First-principles data

According to DFT-r2SCAN, WTiN2 in P3m1, #156 has an electronic DOS in a window of about ±0.2 eV centered on the Fermi energy of 0.181 states/eV per atom and a mean magnitude of the group velocity on the Fermi surface of 2.828 10⁵ m/s.
At the PET-OMat-S (machine-learned potential) level, ZnMgO2 in P4/mmm, #123 (biaxially strained by -0.75% in the (100) plane) shows a total energy per atom referenced to zero strain of 1.150 meV/atom and a mean in-plane stress σ∥ (positive = tensile) of -2.475 GPa.
At the DFT-PBE level, SiC in P3m1 (at 4.5 GPa) shows a lattice parameter a of 3.074 angstrom, a lattice parameter c of 12.57 angstrom, a density of 3.236 g/cc and an average nearest-neighbor distance ⟨dNN⟩ of 1.882 angstrom. When SiC (mixed 4H and 6H, P63mc) at ambient pressure is measured, the density is 3.21 g/cm³ (ceramic, sintered with 1.5 wt% C added, about 0.6 wt% O in powder).
At the DFT-r2SCAN level, w-BN in P63mc (+3% biaxial strain in the (0001) plane) (remark: without LO-TO splitting) shows a highest optical phonon frequency at Γ of 1108 1/cm. Measurements on unstrained BN (hexagonal layered (h-BN), P63/mmc) find a highest zone-centre phonon of 1365 cm⁻¹ (powder, Raman spectroscopy).
At the DFT-PBEsol level, hexagonal diamond Sn in P63/mmc shows a lattice parameter a of 4.612 angstrom, a lattice parameter c of 7.576 angstrom, a density of 5.651 g/cc, an average nearest-neighbor distance ⟨dNN⟩ of 2.826 angstrom, a minimum first-shell coordination distance d_min of Sn of 2.826 angstrom and a largest Sn–ligand distance in the first coordination shell of 2.840 angstrom. In the lab, Sn (white tin, I41/amd) shows a density of 7.3 g/cm³ (293 K).
At the SCAN level, a 2D slab of Sc2Sb2S3Te3 shows an ionization potential of 5.23 eV.
According to DFT-PBE, lead zirconate in Pnma, #62 has a volume per atom of 14.3 Å3/atom. When PbZrO3 (Pbam) is measured, the volume is 14.25 Å³/atom (300 K, diffraction).
According to DFT (LDA), Sb2TiAlO6 in I4/m, #87 (pressure: 12 GPa) has a volume per atom of 10.2 Å3/atom.